Formula; Space group; Case; Theory; Remark; Result; observed
trigonal PdZnSb2; P-3m1; -; SevenNet-l3i5 (machine-learned potential); without LO-TO splitting; highest phonon wavenumber at q = 0 (without LO–TO splitting) 172 cm-1; -
TaTiW2; Fm-3m; -; LAK; -; "average DOS within approximately ±0.2 eV of the Fermi level 1.174 states/eV per atom; mean carrier speed at the Fermi energy 5.288 10⁵ m/s"; -
tetragonal CoPt8; I4/mmm; under biaxial strain of +0.75% in the (001) plane; SevenNet-0 (machine-learned potential); without LO-TO splitting; highest phonon wavenumber at q = 0 (without LO–TO splitting) 142 cm-1; -
tetragonal Nb4RuMo3; P4/mmm; -; PET-MAD-S 1.6 (machine-learned potential); -; "elastic modulus C44 53.51 GPa; Voigt-Reuss-Hill Poisson ratio ν_VRH 0.313; longitudinal wave velocity of the polycrystalline aggregate 5.225 km/s; isotropic aggregate V_S 2.727 km/s; Debye temperature (elastic) 356.1 K"; -
tetragonal LaHf2Al4; I4/mmm; in the unit cell of LaNb2Al4; r2SCAN; -; average DOS within approximately ±0.2 eV of the Fermi level 0.840 states/eV per atom; -
Nb6RuAu; Pm-3; -; BLYP; -; volume per atom 18 Å3/atom; -
orthorhombic CsYZnSe3; Cmcm; -; PET-OMAD-S (machine-learned potential); -; formation energy from the elements -1.4 eV per atom; -
rhombohedral In4C3; R-3m; -; MACE-MPA-0 (machine-learned potential); -; "elastic modulus C44 19.43 GPa; Voigt-Reuss-Hill Poisson ratio ν_VRH 0.343; longitudinal wave velocity of the polycrystalline aggregate 3.595 km/s; isotropic aggregate V_S 1.758 km/s; Debye temperature (elastic) 227.2 K"; -
orthorhombic Ca3GeO; Imma; in the unit cell of Ca3SiO; mBJ; -; computed band gap 0.4 eV; unstrained Ca3GeO (Imma): band gap 0.8 eV (powder, diffuse reflectance)
trigonal Ga3AlN3As; P3m1; shear strain of +1.2% between the [1-100] and [11-20] directions; PBEsol; without LO-TO splitting; highest phonon wavenumber at q = 0 (without LO–TO splitting) 621 cm-1; -
Mg2BN2I; C2/c; -; HSE06; -; computed band gap 4.5 eV; -
SrHfIr2Al; I-4m2; -; HSE06; -; average DOS within approximately ±0.2 eV of the Fermi level 0.421 states/eV per atom; -